Ga3AlP3As (Amm2) by GFN1-xTB (tight binding) → V/N 22.4 A^3/atom
In5Ga2P3As4 (#160) by HSE06 → V/N 25.7 A^3/atom
FeCu2Al4 (#139) by HSE06 → V/N 13.8 A^3/atom
CsAcSeTe (R3m), -0.8% uniaxial strain along [0001] by PET-OMat-S (machine-learned potential) → V/N 42.8 A^3/atom
Cs4Au2SbP (#38) by PBEsol → V/N 37.0 A^3/atom
Ga2Al3As5 (R3m), at 4 GPa by GFN1-xTB (tight binding) → V/N 21.4 A^3/atom
CsLiGeF6 (#149), (0001) in-plane biaxial strain of +3% by optB88-vdW → V/N 17.4 A^3/atom
RuAl2 (#70), at 4 GPa by PBEsol → V/N 13.4 A^3/atom
Mg2CdZn3Te6 (#156) by LDA → V/N 30.3 A^3/atom
NiPt2Co (#123) by PBEsol → V/N 12.9 A^3/atom
germanium(IV) sulfide (GeS2) (#152), (0001) in-plane biaxial strain of -1.5% by CHGNet 0.3.0 (machine-learned potential) → V/N 22.8 A^3/atom; vs measured: unstrained GeS2 (I-42d): volume = 22.88 Å³/atom (diffraction)
ZnHg3S3Te (#31) by r2SCAN+SOC → V/N 26.1 A^3/atom
AgScGeO4 (#82) by PBEsol → V/N 16.1 A^3/atom
Au2AsPO8 (#5), +3.6% [010] uniaxial strain by r2SCAN → V/N 14.9 A^3/atom
V2MoCu (#225) by SG4 → V/N 13.3 A^3/atom
CaAg3Ga2 (Cmmm) by HSEsol+SOC → V/N 19.1 A^3/atom